Computed values

- rock-salt AgF: r²SCAN0 calculated band gap 2.43 eV; vs observed: band gap = 2.8 eV (rocksalt, indirect)
- GeRu₂Ti (Fm3̄m): AM05 calculated band gap 0.00 eV
- L21 Co₂SiTi: HSE06 site-resolved spin magnetic moment of Co 1.41 μ_B, site-resolved spin magnetic moment of Ti 0.39 μ_B
- monoclinic NaS₂Sb: PBEsol calculated band gap 0.50 eV; vs observed: optical gap = 1.73 eV (at room temperature, by diffuse reflectance, on a powder)
- CrF₃ (R3̄c): OFR2 calculated band gap 2.37 eV
- CsCl-type HfRu: revTPSS formation enthalpy -0.79 eV atom⁻¹; vs observed: formation enthalpy = -184 kJ/mol (by calorimetry)
- ISbSe (Pnma): PBE+D3 formation enthalpy -0.33 eV atom⁻¹; vs observed: formation enthalpy = -0.322 eV/atom (vapour pressure measurement)
- KO₃V (Pbcm): BLYP formation enthalpy -2.52 eV atom⁻¹; vs observed: formation enthalpy = -1170 kJ/mol, or -2.425 eV/atom (orthorhombic)
- rutile O₂Sn (P4₂/mnm): PBE calculated band gap 0.67 eV; vs observed: band gap = 3.5 eV (rutile)
- PRbSe₆ (Pca2₁): rVV10 cell volume per atom 29.3 Å³/atom; vs observed: volume = 28.92 Å³/atom (293 K, diffraction)
- Ga4SnS7 (Pc): r²SCAN+D3 a 7.264 Å, unit cell dimension b 6.358 Å, cell parameter along the c axis 12.417 Å, lattice parameter β 106.55 deg; vs observed: a = 7.269, b = 6.361, c = 12.408 Å (293 K, X-ray diffraction, on the paper's own axes)
- La3Te4 (I-43d): MS2 formation enthalpy -1.70 eV atom⁻¹
- rutile FeF2 (P42/mnm): vdW-DF2 B0 93 GPa; vs observed: bulk modulus = 100 GPa
- Al₂Fe₃Si₄ (Cmcm): revPBE+D3 a 3.609 Å, unit cell dimension b 12.002 Å, cell parameter along the c axis 9.891 Å; vs observed: a = 3.669, b = 12.385, c = 10.147 Å (293 K, diffraction, on the paper's own axes)
- ClNa: HSE06 a 5.654 Å; vs observed: a = 5.64 Å (298 K)
- Cd2SiO4 (Fddd): MS2 a 5.990 Å, unit cell dimension b 9.821 Å, cell parameter along the c axis 11.864 Å; vs observed: a = 6.011 Å (single crystal, single-crystal X-ray diffraction, on the paper's own axes)
- tetragonal scheelite BiVO4 (I41/a): revPBE a 5.198 Å, cell parameter along the c axis 11.898 Å; vs observed: a = 5.147, c = 11.722 Å (tetragonal scheelite type)
- I₂Mo (Cmce): vdW-DF3-opt2 formation enthalpy -0.35 eV atom⁻¹; vs observed: formation enthalpy = -105 kJ/mol
- Hg₂Pt (P4/mmm): BLYP longitudinal elastic wave velocity 2.49 km s⁻¹, transverse sound velocity 1.07 km s⁻¹, Debye temperature 118 K; vs observed: Debye temperature = 167 K (tetragonal, 199Hg Mössbauer recoil-free fraction)
- CeP₂S₇Tl₂ (P2₁/c): r²SCAN0 calculated band gap 4.18 eV
- SeCl4 (C2/c): rev-vdW-DF2 cell volume per atom 26.6 Å³/atom; vs observed: volume = 27.18 Å³/atom (diffraction)
- As₂Na₂OTi₂ (I4/mmm): PBE+D3 formation enthalpy -1.27 eV atom⁻¹
- hcp Hf: BEEF-vdW cell volume per atom 22.5 Å³/atom; vs observed: volume = 22.38 Å³/atom (diffraction)
- AgAuTe4 (P2/c): vdW-DF2 shear modulus of a randomly oriented polycrystal 12.8 GPa, tensile modulus (isotropic) 32.5 GPa, orientation-averaged Poisson's ratio 0.273, elastic constant C11 41.7 GPa, elastic constant C12 17.2 GPa, elastic constant C13 18.7 GPa